Calculations on a two-dimensional crystal of GaIn5S6 (fixed In5GaSe6 cell) with r²SCAN (remark: doubtful) yield an ionisation energy of 6.29 eV.
With PBEsol, we obtain for CdZn2Te3 in C222 a density of 6.511 g/cm³, a nearest-neighbor distance averaged over all atoms of 2.684 Å, a cell parameter a of 4.250 Å, a b-axis length of 7.662 Å, a unit-cell parameter c of 9.806 Å and an average nearest-neighbor distance at the 4-coordinate Zn site of 2.667 Å.
With WC, we obtain for orthorhombic AlB2Cr2 in Cmmm a DOS within ~0.2 eV of EF of 0.451 states/eV per atom.
Calculations on tetragonal Ba3Hf2O9Pb in P4/mmm with PBEsol yield a lowest q = 0 optical phonon frequency ν_opt (minus sign if imaginary) of 61.27 1/cm.
Calculations on rhombohedral O6Pb2TiZr in R3m (-1% [0001] uniaxial strain) with AM05 yield an effective mass of electrons of 1.15 m_e.
With GW (G0W0 from PBE), we obtain for anatase-type O2Sn a computed bandgap of 2.69 eV. Measurements on O2Sn (P42/mnm) find a band gap of 3.5 eV (approximate).
Calculations on LiVF4 in I41/a (spins alternating (001) planes) with revPBE yield a maximum local spin moment of 1.796 Bohr magnetons.
Calculations on tetragonal CdGeTe4Tl2 in I-42m (-1% [001] uniaxial strain) with PBEsol yield an average transverse strain of 0.320 %.
Calculations on Os2P2NCl in Pc (-2.25% uniaxial strain along [010]) with SevenNet-l3i5 (machine-learned potential) yield a strain energy of 3.639 meV per atom and a uniaxial tensile stress (negative in compression) of -3.094 GPa.
With MACE-MPA-0 (machine-learned potential), we obtain for ZrHfO4 in P4/mmm (at 10 GPa) (remark: without LO-TO splitting) a top zone-centre optical mode of 693 1/cm.
Calculations on hexagonal Co3GeSi2Ti3 in P-6 (under biaxial strain of +2% in the (0001) plane, other dimensions fixed) with PBE yield a magnetization M of 0.10 μ_B/atom.
Calculations on monoclinic Hf4LiNaO12Sc2 in Pm with r²SCAN yield an effective mass of electrons of 1.73 m_e.
With PBE, we obtain for YNi2Ga3 in P6/mmm a maximum local spin moment of 0.000 Bohr magnetons.
With SevenNet-0 (machine-learned potential), we obtain for monoclinic Co3Ir2Ni in C2/m a volume of 12.2 Å³/atom.
With PBE, we obtain for hexagonal AsMo in P63/mmc a DOS within ~0.4 eV of EF of 0.532 states/eV per atom.
Calculations on cubic AlB3N4 in P-43m (+4.5% [111] uniaxial strain) with PBE yield a volume of 7.3 Å³/atom.
Calculations on trigonal Ge2PbSnTe5 in P3m1 (under biaxial strain of +3% in the (0001) plane, other dimensions fixed) with rev-vdW-DF2 (remark: doubtful) yield a strain energy of 13.59 meV per atom.
Calculations on Na3V6N11 in P4bm (at 12 GPa) with MACE-MPA-0 (machine-learned potential) yield a volume of 11.1 Å³/atom.
Calculations on tetragonal Ba2O6SnZr in P4/mmm (ε_biax = +0.5% in the (001) plane) with PET-OMat-S+D3(BJ) (machine-learned potential) yield a strain energy of 0.692 meV per atom and a mean in-plane stress σ∥ (positive = tensile) of 1.504 GPa.
Calculations on LiNbS3 in R3c (-1.5% biaxial strain in the (0001) plane) with r2SCAN+D3(BJ)-ATM yield a direction-averaged hole mass mh (harmonic mean) of 0.721 m_e, a strain energy of 2.710 meV per atom and a mean in-plane stress σ∥ (positive = tensile) of -1.540 GPa.
With r²SCAN, we obtain for ζ′-Au5Sn (ε_biax = +1.5% in the (0001) plane) (remark: doubtful: the k-mesh, or the interpolation on it, may be too coarse) a cell parameter a of 5.194 Å, a unit-cell parameter c of 14.34 Å, a density of 16.41 g/cm³, a nearest-neighbor distance averaged over all atoms of 2.929 Å, a d_min(Sn–first shell) of 2.960 Å and a longest center-to-vertex distance in the Sn coordination polyhedron of 2.999 Å. Measurements on unstrained Au5Sn (ζ', R32) find a density of 16300 kg/m³. Measurements on unstrained Au5Sn (R32) find a = 5.092, c = 14.333 Å (diffraction).
With GW (G0W0 from PBE), we obtain for WO3 in Pm-3m a computed minimum direct energy gap of 2.024 eV. Experiment gives WO3 (P21/c) a smallest direct gap of 3.5 eV (direct optical gap, photoelectrochemical).
With PBEsol, we obtain for orthorhombic HfRe2Si2Zr in Amm2 a computed bandgap of 0.00 eV.
Calculations on tetragonal C2Mo in I4/mmm with PBEsol yield a formation energy of 0.87 eV atom⁻¹.